Q: What does MACE-MPA-0 (machine-learned potential) give for ordered NiGe₀.₅Si₀.₅ (No. 25)?
A: The elastic stiffness coefficient c44 is 74.99 GPa and the Poisson's ratio (Hill) is 0.344.

Q: What does DFT (PBEsol) give for KNaBaSnO4 (P-1)?
A: The D_calc is 4.782 g cm⁻³, the average nearest-neighbour interatomic distance is 2.256 angstrom, the lattice parameter along the a axis is 6.229 angstrom, the b lattice parameter is 6.848 angstrom, the c is 7.370 angstrom and the mean interatomic distance between potassium and its 5 nearest neighbouring atoms is 2.634 angstrom.

Task: estimate the PET-MAD-S 1.6+D3(BJ) (machine-learned potential) result for HfPtS₄ (hafnium platinum sulfide) (No. 10).
Answer: volume per atom 20.5 Å3/atom

Q: What does GFN1-xTB (tight binding) give for HfSi₅N₈ (No. 82)?
A: The theoretical widest gap in the density of states around E_F is 2.038 eV and the theoretical HOMO-LUMO energy gap ΔE_HL is 2.038 eV.

Q: What does PBE+D3(BJ) give for a freestanding sheet of HfZrTiSe₆ (hafnium zirconium titanium selenide) (No. 146) (1 layer)?
A: The formation enthalpy is -1.14 eV/atom.

Task: estimate the PBEsol+D3(BJ) result for the WZ indium arsenide(112̄0) surface (8.6 Å film).
Answer: theoretical E_g (direct) 1.058 eV
In experiments on InAs (wurtzite, P63mc), the band gap is 0.48 eV (nanostructure, 10 K, polarized photocurrent spectroscopy).

Task: estimate the r2SCAN meta-GGA result for a freestanding sheet of BiCaS₂F.
Answer: IP 5.07 eV

Task: estimate the r2SCAN meta-GGA result for a neutral Cu vacancy (8-fold site) in CaCu5-type YCu5 (P6/mmm) (36-atom cell).
Answer: avg. 1NN radial relaxation around the defect (+ outward, − inward) -0.021 angstrom and maximum host-atom displacement 0.032 angstrom

Task: estimate the DFT-LDA result for the (010) face of TaVF (tantalum vanadium fluoride) (No. 8) (7.6 Å film).
Answer: workfunction 3.99 eV

Q: What does PET-OMat-S (machine-learned potential) give for the ordered In₀.₄Al₀.₆Sb(112̄0) surface (No. 160) (6.7 Å film)?
A: The specific surface energy is 0.45 J/m^2.

Task: estimate the DFT (PBEsol) result for a neutral Ge vacancy (site 1 of 5) in Ge5Sn (P2/m) (24-atom cell).
Answer: electronic density of states near the Fermi level (within about 0.4 eV) 0.242 states/eV per atom

Task: estimate the DFT-LDA result for the (110) face of TaNbWC₃ (tantalum niobium tungsten carbide) (No. 107) (4.4 Å film).
Answer: theoretical band gap 0.00 eV

Task: estimate the DFT (PBEsol) result for the (110) face of MgIr₂Si (magnesium iridium silicide) (No. 225) (8.4 Å film).
Answer: electronic density of states near the Fermi level (within about 0.2 eV) 0.491 states/eV per atom

Task: estimate the DFT (PBEsol) result for Ta2NbGe6 (C222).
Answer: mean interatomic distance between niobium and its 10 nearest neighbouring atoms 2.777 angstrom

Task: estimate the DFT (PBE) result for the (100) face of La-Al compound LaAl₄ (No. 139) (8.7 Å film).
Answer: specific surface energy 0.90 J/m^2

Task: estimate the PET-OMAD-S+D3(BJ) (machine-learned potential) result for zincblende boron phosphide (No. 216).
Answer: volume per atom 11.3 Å3/atom
Experimentally, BP (F-43m) has a volume of 11.68 Å³/atom (diffraction).

Q: What does HSE06@PBE give for the ordered Sn₀.₅Ge₀.₅O₂(010) surface (No. 14) (9.4 Å film)?
A: The E_vac − E_CBM is 6.33 eV.

Task: estimate the DFT (PBEsol) result for the (001) face of FeTi₂S₄ (iron titanium sulfide) (No. 12) (15.0 Å film) (remark: doubtful).
Answer: workfunction 5.00 eV

Q: What does DFT (PBEsol) give for the CaSrPCl(110) surface (No. 123) (12.1 Å film)?
A: The IP is 3.39 eV.

Q: What does DFT (PBEsol) give for neutral N in an interstitial position in Mg₂AlB₆ (magnesium aluminum boride) (No. 191) (36-atom cell, from the pure elements)?
A: The ΔE_f is 1.21 eV.

Q: What does non-SCC DFTB (tight binding) give for the (0001) surface of beta-Si3N4 (P63/m) (7.3 Å film)?
A: The specific surface energy is 1.63 J/m^2.
Measurements on Si3N4 (phase not stated) find a mean surface energy of 1.8 J/m² (clean powder surface).

Task: estimate the DFT (PBEsol) result for a neutral Sb monovacancy in SbFeO₃ (No. 160) (30-atom cell, from the pure elements) (remark: doubtful).
Answer: ΔE_f 4.09 eV

Task: estimate the DFT (PBEsol) result for Zr₅C₂N₃ (No. 12).
Answer: lowest optical phonon frequency at Γ (imaginary shown as negative) 179.9 cm^-1

Q: What does DFT (PBEsol) give for the (001) face of Pd-Ni compound PdNi₄ (No. 12) (10.6 Å film)?
A: The electronic density of states near the Fermi level (within about 0.2 eV) is 1.747 states/eV per atom, the spin polarization around the Fermi energy is -79.71 % and the largest local spin magnetic moment μ_spin is 0.771 Bohr magnetons.

Task: estimate the PET-OMAD-S (machine-learned potential) result for niobium disulfide (No. 136).
Answer: volume per atom 19.6 Å3/atom

Task: estimate the DFT (PBEsol) result for the ordered NaCl₀.₈Br₀.₂(112̄0) surface (No. 166) (6.0 Å film).
Answer: E_vac − E_CBM 2.05 eV

Task: estimate the DFT (PBEsol) result for the β-cobalt(001) surface (15.6 Å film).
Answer: net magnetization 1.64 μB per atom

Q: What does DFT (PBE) give for a neutral Ti monovacancy in Ti-Ta-Re compound TiTaRe₂ (No. 225) (32-atom cell)?
A: The electronic density of states near the Fermi level (within about 0.4 eV) is 0.716 states/eV per atom.

Q: What does DFT-LDA give for the L12 FeNi₃(111) surface (8.1 Å film) (remark: doubtful: it includes the strain energy of another functional's geometry)?
A: The specific surface energy is 2.93 J/m^2.

Task: estimate the PET-MAD-S 1.6 (machine-learned potential) result for a neutral W-on-Mo antisite in Nb2W2Mo (I4/mmm) (25-atom cell, from the pure elements).
Answer: ΔE_f 0.21 eV

Q: What does DFT (PBEsol) give for the β-tin nitride(0001) surface (5.2 Å film)?
A: The IP is 5.66 eV.
In the lab, Sn3N4 (Fd-3m) shows an ionisation energy of 5.9 eV (film).

Q: What does WC give for the aluminum antimonide(110) surface (No. 216) (6.5 Å film)?
A: The workfunction is 4.98 eV.
As measured, the (110) surface of AlSb (F-43m) has a work function of 4.86 eV ((110) face).